Simulation summary

SCAN run on NaFeO2 (space group C2/m), +0.5% biaxial strain in the (100) plane finished: magnetic moment = 0.00 μ_B/atom [lab value: unstrained NaFeO2 (R-3m): saturation moment per atom 1.25 μB (in a saturating field, pulsed-field magnetization to 25 T)]
r2SCAN run on hexagonal MnNiGe (space group P63/mmc) finished: magnetic moment = 1.22 μ_B/atom
TPSS run on MnTi2O4 (space group Fd-3m), +1% uniaxial strain along [110] finished: magnetic moment = 0.47 μ_B/atom
optB88-vdW run on Sr2ZrRuO6 (space group I4/m) finished: magnetic moment = 0.20 μ_B/atom
rVV10+U run on Mn2OSe (space group P-4m2), +2% biaxial strain in the (001) plane finished: magnetic moment = 0.00 μ_B/atom
LDA (VWN) run on Heusler Ni2MnGe finished: magnetic moment = 0.96 μ_B/atom
RPBE run on MnZnS2 (space group Cm), +1.5% biaxial strain in the (010) plane finished: magnetic moment = 0.00 μ_B/atom
r2SCAN run on MnS (space group Fm-3m), at 2 GPa finished: magnetic moment = 2.30 μ_B/atom
r2SCAN run on Cu3Co (space group Fm-3m) (remark: not the ground state) finished: magnetic moment = 0.49 μ_B/atom
PBEsol run on NaTiSSe (space group Pmm2), +3% biaxial strain in the (001) plane finished: magnetic moment = 0.24 μ_B/atom
vdW-DF-cx run on Cr2AgTe4 (space group Fd-3m) finished: magnetic moment = 0.78 μ_B/atom
HSE06 run on Bi2TiFeO6 (space group Amm2) finished: magnetic moment = 0.40 μ_B/atom